Crystal	Space group	System	Functional	Remark	Calculated band gap [eV]	observed
monoclinic Al5As3Sb2	C2	-	HSE06@PBE	-	1.89	-
rhombohedral AlMg	R-3m	-	DFT (PBE)	-	0.00	AlMg (phase not stated): band gap 0 eV (metallic, no gap)
GaInN2	R-3m	(10-10) surface, 3.6 Å film	DFT (PBE)	-	0.00	In0.5Ga0.5N (alloy, wurtzite, P63mc): band gap 1.75 eV (film, 295 K, optical absorption)
fcc Ca	Fm-3m	(110) surface, 5.8 Å film	DFT (PBEsol)	-	0.00	bulk Ca (fcc, Fm-3m): band gap 0 eV (a metal, no gap)
(11-20)-oriented wurtzite indium phosphide surface	P63mc	slab thickness = 8.4 Å	HSE06@PBE	-	2.11	InP (P63mc): band gap 1.42 eV (nanostructure, 300 K, photoluminescence)
monoclinic Zn3MgO4	Cm	-	PBE0@PBE	-	3.75	Mg0.25Zn0.75O (alloy, wurtzite, P63mc): band gap 3.8 eV (film, 300 K, optical absorption)
C54 titanium disilicide	-	-	DFT-LDA	-	0.00	band gap 0 eV (face-centred orthorhombic, a metal, no gap)
(11-20)-oriented CuPt-ordered AlGaAs2 surface	R3m	slab thickness = 4.1 Å	HSEsol	-	2.42	-
(001)-oriented monoclinic GeSiO4 surface	P21	slab thickness = 7.1 Å	HSE06@PBE	-	4.59	-
tetragonal HfGe2TiO8	I-4	-	HSE06 hybrid DFT	-	4.32	-
(010)-oriented orthorhombic SnSiO4 surface	Cmmm	slab thickness = 12.9 Å	HSE06@PBE	-	3.27	-
(111)-oriented vacancy-ordered double perovskite cesium hafnium chloride surface	-	slab thickness = 6.0 Å	DFT (PBEsol)	-	4.26	bulk Cs2HfCl6 (Fm-3m): optical gap 5.6 eV (powder, photoluminescence excitation maximum of the intrinsic 375 nm emission)
rhombohedral PbSi2Ge2C5	R3m	-	DFT (PBEsol)	doubtful: the gap is so narrow that the bands may be crossed or inverted	0.10	-
chalcopyrite silver gallium sulfide	-	-	DFT-LDA	-	0.94	band gap 2.73 eV (direct)
fcc La	Fm-3m	-	DFT-LDA	-	0.00	band gap 0 eV (fcc, a metal, no gap)
3R-tungsten disulfide	-	two-dimensional (2D) nanosheet, 1-layer	PBE+rVV10L	-	1.85	WS2 (R3m): optical gap 2.0 eV (nanostructure, 1 layer, 295 K, photoluminescence)
Mg2Zn2SiGeS8	C2/m	-	r2SCAN meta-GGA	-	0.26	-
TiO2 (titanium dioxide)	-	(001)-cut slab, approx. thickness 9 Å, Se instead of the outermost O	HSE06 hybrid DFT	-	2.73	-
rhombohedral B2O3 (boron oxide)	R-3c	-	r2SCAN meta-GGA	-	5.43	B2O3 (amorphous): optical gap 7.2 eV
cubic Ni (nickel)	Fm-3m	(111) face, slab thickness = 6.1 Å	DFT (PBE)	-	0.00	bulk Ni (Fm-3m): band gap 0 eV (a metal, no gap)
(001)-oriented monoclinic zirconia surface	-	slab thickness = 7.8 Å	HSE06@PBE	-	5.82	bulk ZrO2 (P21/c): band gap 5.5 eV
(11-20)-oriented hcp silver surface	P63/mmc	slab thickness = 5.7 Å	DFT (PBE)	-	0.00	bulk Ag (Fm-3m): band gap 0 eV (a metal, no gap)
hexagonal MoP (molybdenum phosphide)	P63/mmc	(10-10) face, slab thickness = 11.1 Å	revPBE	-	0.00	bulk MoP (P-6m2): band gap 0 eV (a metal, no gap)
triclinic SnSeS	P1	-	HSE06@PBE	-	1.39	SnSeS (alloy, P-3m1): band gap 1.59 eV (nanostructure, diffuse reflectance)